Simulation summary

SrB2O3(OH)2 in P21, no. 4 was studied in r2SCAN+rVV10, where its bulk elastic modulus equals 91 GPa.

Within r2SCAN, K3OsNb2O9 in Cmcm is found to have a magnetization M of 0.00 μ_B/atom.

Within r2SCAN, InGa2AlO6 in P21/m is found to have a heat of formation of -2.31 eV per atom.

MgSi5 in Cmcm, no. 63 was studied in PBEsol, where its density ρ equals 2.25 g/cm³.

FeMoCl6 in P-31m, no. 162 was studied in r2SCAN+U+rVV10, where its V/N equals 24.8 Å3/atom.

K5Hg3Sn2Bi in Cmc21, no. 36 was studied in r2SCAN+rVV10, where its magnetization M equals 0.00 μ_B/atom.

Within r2SCAN+U, Fe2O3 in I212121 is found to have a G of 67 GPa and a Young modulus of 179 GPa. Experiment gives Fe2O3 (R-3c) a Young's modulus of 228 GPa (298 K). Experiment gives Fe2O3 (hematite, R-3c) a shear modulus of 94 GPa.

Within r2SCAN+rVV10, Hf2WO7 in P21 is found to have a density ρ of 9.04 g/cm³, a ΔE vs. competing phases of 148 meV per atom and a cohesive energy of 7.27 eV per atom.

Within r2SCAN, Sr4S3 in P-3m1, no. 164 is found to have a density ρ of 3.33 g/cm³, a ΔE vs. competing phases of 70 meV per atom, a cohesive energy of 4.33 eV per atom and a D(E_F) of 0.30 per eV per atom.

SbAsSe4 in P1, no. 1 was studied in r2SCAN+rVV10, where its density ρ equals 5.17 g/cm³, its ΔE vs. competing phases equals 21 meV per atom and its cohesive energy equals 2.93 eV per atom.

Within derived from diffusion Monte Carlo on cohesion (with LDA's fixed nodes) and from the RPA on formation and cohesion (on r2SCAN's orbitals), SrC2 (strontium carbide) in C2/m, no. 12 is found to have a RPA underbinding in the cohesive energy of 0.33 eV per atom.

Within r2SCAN, Y3O4 in C2/c, no. 15 is found to have a heat of formation of -3.59 eV per atom.

Within r2SCAN, LiScGaZr2N5 in P3m1, no. 156 is found to have a magnetization M of 0.00 μ_B/atom.

Within r2SCAN, Ni5Pt7 in P4/mmm, no. 123 is found to have a V/N of 13.5 Å3/atom.

NaFe4In2SbO12 in R3, no. 146 was studied in r2SCAN+U, where its stabilisation energy of spiral magnetic order with respect to the lowest-energy collinear order equals 0.0 meV per magnetic atom, its deviation from collinearity of the nearest mutually rotated spins in the spin spiral equals 0.00 degrees and its magnitude of the spin-spiral wave vector q equals 0 ° per nm.

Within r2SCAN, GdCuCr4S8 in F-43m, no. 216 is found to have a density ρ of 4.22 g/cm³, a ΔE vs. competing phases of 66 meV per atom and a cohesive energy of 4.39 eV per atom.

Fe2Ni2PdAs4 in P4/mmm was studied in r2SCAN+rVV10, where its V/N equals 14.8 Å3/atom.

Within r2SCAN+rVV10, ScMgPS in Pnma, no. 62 is found to have a bulk elastic modulus of 87 GPa.

Within r2SCAN+U, Au5VO4 in P-1 is found to have a V/N of 16.7 Å3/atom.

Within HSE06, AlSi3C3N in P3m1, no. 156 is found to have a theoretical energy band gap of 3.01 eV.

Within r2SCAN+rVV10, LiHgTe2 in R-3m, no. 166 is found to have a heat of formation of -0.33 eV per atom.

Within r2SCAN, TaSn in Pmmm, no. 47 is found to have a density ρ of 12.22 g/cm³, a ΔE vs. competing phases of 154 meV per atom, a cohesive energy of 5.51 eV per atom and a D(E_F) of 0.49 per eV per atom.

ScHSe in P-6m2, no. 187 was studied in HSE06, where its theoretical minimum direct band gap equals 1.47 eV.

Within r2SCAN+rVV10, RuPd3P5 in Pc, no. 7 is found to have a magnetization M of 0.00 μ_B/atom.